DFT results

| formula | symmetry | case | functional | remark | result | lab value |
|---|---|---|---|---|---|---|
| Bi2 Pd1 Pt1 Y2 | R3m, no. 160 | (11-20) surface, 9.4-Å-thick slab | PET-MAD-S 1.6 (machine-learned potential) | - | surface energy γ 1.14 J/m^2 | - |
| cubic zirconium nitride | - | (001) surface, 11.4-Å-thick slab | PBEsol | - | E_vac − EF 2.42 eV | ZrN (Fm-3m): work function = 3.9 eV |
| zirconia (ZrO2) | Pca2_1, no. 29 | - | MACE-MPA-0+D3(BJ) (machine-learned potential) | - | volume per atom 11.6 Å³ per atom | volume = 11.28 Å³/atom (diffraction) |
| ordered ZnS0.5Te0.5 | P3m1, no. 156 | - | PET-OMat-S (machine-learned potential) | - | volume per atom 24.8 Å³ per atom | - |
| Cd2 Hg1 S3 | I-4m2, no. 119 | Cu replacing Hg, site fraction 1/5 | LDA | doubtful | total spin moment ms of the cell 0.129 Bohr magnetons; maximum spin magnetic moment on a single atom 0.037 Bohr magnetons | - |
| ordered Hf0.75Zr0.125Ti0.125N | Cm, no. 8 | - | r2SCAN | - | N(E) within ~0.4 eV of EF 0.261 states/eV per atom | - |
| Be2 C1 Ca1 S1 | P3m1, no. 156 | (11-20) surface, 6.9-Å-thick slab | WC | - | computed smallest valence-to-conduction band gap at the same k-point 2.074 eV | - |
| Co1 Ni3 Si8 | Pmmm, no. 47 | neutral Ni monovacancy (site 2 of 2), cell size N_atoms = 24 | PBE | - | N(E) within ~0.4 eV of EF 0.252 states/eV per atom | - |